Crystal & Symmetry & System & expt. & Functional & Remark & Result \\
\hline
Sn$_{2}$Dy$_{2}$O$_{7}$ & Fd$\bar{3}$m & - & - & hybrid DFT (HSE06) & 4f levels left out & calculated smallest valence-to-conduction band separation at the same k-point 4.53 eV; calculated fundamental gap including spin–orbit effects 4.52 eV \\
Li$_{3}$Nd$_{2}$B$_{3}$O$_{9}$ & P2$_{1}$/c & - & - & hybrid DFT (HSE06) & 4f levels left out & calculated smallest valence-to-conduction band separation at the same k-point 6.50 eV \\
SnGaO$_{3}$ & P$\bar{3}$1m & - & - & hybrid DFT (HSE06) & - & calculated smallest valence-to-conduction band separation at the same k-point 2.92 eV; calculated fundamental gap including spin–orbit effects 2.88 eV \\
Ag2HgGeS4 & Pc & - & - & hybrid DFT (HSE06) & - & calculated smallest valence-to-conduction band separation at the same k-point 1.53 eV; calculated fundamental gap including spin–orbit effects 1.52 eV \\
Ga$_{6}$La$_{4}$O$_{15}$ & Ima2 & - & - & hybrid DFT (HSE06) & - & calculated smallest valence-to-conduction band separation at the same k-point 4.76 eV; calculated fundamental gap including spin–orbit effects 4.74 eV; ρ$_{calc}$ 5.95 g/cm³; formation energy ΔE$_{cp}$ relative to the most competing phases 8 meV per atom \\
NiLiPO$_{4}$ & Cmcm & - & NiLiPO4 (Pnma): optical gap = 5.1 eV (powder, main absorption edge in diffuse reflectance) & r2SCAN+U & - & calculated smallest valence-to-conduction band separation at the same k-point 4.02 eV \\
V$_{2}$GdO$_{4}$ & Imma & - & - & hybrid DFT (HSE06) & - & calculated smallest valence-to-conduction band separation at the same k-point 1.35 eV; ρ$_{calc}$ 6.68 g/cm³; formation energy ΔE$_{cp}$ relative to the most competing phases 63 meV per atom \\
OsBaK$_{2}$O$_{6}$ & P2$_{1}$/c & non-spin-polarized & - & DFT (r2SCAN) & - & calculated smallest valence-to-conduction band separation at the same k-point 1.45 eV \\